{"formula": "Mg2Ir5AlB2", "sg": "P4/mbm, #127", "xc": "r²SCAN", "volume [Å³/atom]": 12.8}
{"formula": "NiIrGa", "sg": "C2/m, #12", "xc": "r²SCAN", "volume [Å³/atom]": 12.9}
{"formula": "NaLi6Au5", "sg": "Immm, #71", "xc": "r²SCAN", "volume [Å³/atom]": 15.7}
{"formula": "La2Al2Ge", "sg": "Cmcm, #63", "xc": "r²SCAN", "volume [Å³/atom]": 25.9}
{"formula": "RbSrBO3", "sg": "P63/mmc, #194", "xc": "r²SCAN", "volume [Å³/atom]": 15.7}
{"formula": "MgZr(BO3)2", "sg": "R-3", "xc": "r²SCAN", "volume [Å³/atom]": 9.9}
{"formula": "beta-wolfram", "experiment": "volume = 16.42 Å³/atom (diffraction)", "xc": "GGA-PBEsol", "volume [Å³/atom]": 15.9}
{"formula": "Cu2ZnGeTe4", "sg": "I-42m", "xc": "r2SCAN+rVV10", "volume [Å³/atom]": 26.8}
{"formula": "TlAgTe", "sg": "I4/m", "experiment": "TlAgTe (Pnma): volume = 27.63 Å³/atom (diffraction)", "xc": "r2SCAN+rVV10", "volume [Å³/atom]": 29.6}
{"formula": "MgHgSeS", "sg": "R3m, #160", "xc": "r²SCAN", "volume [Å³/atom]": 26.0}
{"formula": "Y12In11AsS36", "sg": "Pm, #6", "xc": "HSE06+D3", "volume [Å³/atom]": 26.3}
{"formula": "PdCr7N16", "sg": "P-6m2, #187", "xc": "r²SCAN", "volume [Å³/atom]": 8.6}
{"formula": "SrGaAlTe4", "sg": "I222, #23", "xc": "r2SCAN+rVV10", "volume [Å³/atom]": 32.8}
{"formula": "CuNi2Te4", "sg": "Fd-3m", "xc": "r²SCAN", "volume [Å³/atom]": 22.5}
{"formula": "Ti5VIr6", "sg": "Immm, #71", "xc": "r²SCAN", "volume [Å³/atom]": 14.7}
{"formula": "Mg2Ga2Ti2O9", "sg": "P-3c1", "case": "no spin", "xc": "HSE", "volume [Å³/atom]": 10.1}